DFT results

With PBE0@PBE, we obtain for wurtzite zinc telluride (P6_3mc) a calculated band gap of 2.61 eV. As measured, ZnTe (P63mc) has a band gap of 2.3 eV (nanostructure, micro-photoluminescence of single nanowires at room temperature).
With PBEsol, we obtain for hexagonal CrSr3N3 (P6_3/m) (uniaxial ε_[1-100] = +3%, ε⊥ = 0) a calculated band gap of 0.00 eV.
With GW (G0W0@PBE), we obtain for tetragonal SiC3 (P-4m2) (+4.5% (001) biaxial strain) a calculated band gap of 2.51 eV.
Calculations on an ultrathin sheet of BiSnSbTe4 (uniaxial strain of +3% in the sheet plane, transverse to the shortest primitive vector) with HSE06@PBE yield a calculated band gap of 0.82 eV.
Calculations on LiC (Immm) (+2% biaxial strain in the (001) plane, other dimensions held) with GLLB-SC yield a calculated band gap of 6.10 eV.
Calculations on trigonal ordered Mg0.5Zn0.5O (P3m1) (-3% biaxial strain parallel to (10-10), zero out-of-plane strain) with r2SCAN yield a calculated band gap of 3.33 eV. In the lab, Mg0.5Zn0.5O (alloy) shows a band gap of 4.5 eV (film, metastable solid solution).
Calculations on Re2O4Cl5 (P1) (+0.75% biaxial strain in the (001) plane) with HSE06@PBE yield a calculated band gap of 2.06 eV.
With HSE03, we obtain for trigonal Ca2SrF6 (P-3m1) a calculated band gap of 8.97 eV.
With GFN1-xTB (tight binding), we obtain for monoclinic GaB4P5 (Cm) (+2.4% shear deformation between [001] and [010]) a calculated band gap of 1.08 eV.
Calculations on Pd6Ge2Si (P-62m) (+1.2% biaxial strain in the (0001) plane) with PBEsol yield a calculated band gap of 0.00 eV.
Calculations on orthorhombic SnZnO2 (Imma) with HSE06 yield a calculated band gap of 2.11 eV.
Calculations on tetragonal SnHfO4 (P-42_1m) with HSE06+D3(BJ) yield a calculated band gap of 4.38 eV.
Calculations on 1T-HfS2 (P-3m1) (-0.5% biaxial strain in the (0001) plane) with PBE0 yield a calculated band gap of 2.32 eV. Measurements on unstrained HfS2 (P-3m1) find a band gap of 1.96 eV (indirect).
With r2SCAN, we obtain for tetragonal NbW7 (P-4m2) a calculated band gap of 0.00 eV.
Calculations on monoclinic TaHfS2Se2 (Pm) with PBE+D3(BJ) yield a calculated band gap of 0.00 eV.
With r2SCAN, we obtain for tetragonal MoZrS5 (I4mm) (pressure: 6 GPa) a calculated band gap of 0.00 eV.
With PBE0@PBE, we obtain for α-CaAlF5 (C2/c) a calculated band gap of 10.18 eV.
Calculations on rhombohedral GaAlAsBi (R3m) (-0.5% (11-20) biaxial strain) with PBE yield a calculated band gap of 0.00 eV.
With LDA, we obtain for trigonal SnNbSe3Te (P3m1) a calculated band gap of 0.00 eV.
Calculations on monoclinic TaGaSe4 (P2/m) ([001] axis strained uniaxially by +3%) with revPBE yield a calculated band gap of 0.00 eV.
With PBEsol, we obtain for tetragonal TiMoN2 (P4/mmm) (in the ZrTiN2 lattice) a calculated band gap of 0.00 eV.
With GFN1-xTB (tight binding), we obtain for 21R-SiC (R3m) (-2% uniaxial strain along [1-100]) a calculated band gap of 2.02 eV. In the lab, unstrained SiC (21R, R3m) shows a band gap of 2.86 eV (4.2 K, indirect, exciton gap (exciton binding energy not added)).
Calculations on ruthenium (-0.75% (10-10) biaxial strain) with PBEsol yield a calculated band gap of 0.00 eV. Measurements on unstrained Ru (hexagonal, P63/mmc) find a band gap of 0 eV (a metal, no gap).
Calculations on an ultrathin sheet of BiSbTe3 with PBE0@PBE yield a calculated band gap of 1.76 eV.
With PBEsol, we obtain for fluorite-type barium fluoride a calculated band gap of 6.67 eV. Experimentally, it has a band gap of 10.5 eV.
With PBEsol, we obtain for orthorhombic Ag2NiPd (Pmmm) (+0.8% (010) biaxial strain) a calculated band gap of 0.00 eV.
Calculations on monoclinic ordered Hf0.5Zr0.25Ti0.25N (P2/m) (+2% biaxial strain parallel to (001), zero out-of-plane strain) with optB88-vdW yield a calculated band gap of 0.00 eV.
Calculations on trigonal CuLuAsI (P3m1) with HSE06 yield a calculated band gap of 2.02 eV.
With PBE, we obtain for WMo3 (P2/m) a calculated band gap of 0.00 eV.
Calculations on rhombohedral calcium zirconate (R-3) with vdW-DF-cx yield a calculated band gap of 4.74 eV.
Calculations on gallium phosphide with GW (G0W0@PBE) yield a calculated band gap of 2.06 eV. When it is measured, the band gap is 2.25 eV (zincblende, 300 K).
Calculations on MoSn2S6 (C2/m) (-3.6% biaxial strain in the (001) plane) with LDA yield a calculated band gap of 0.00 eV.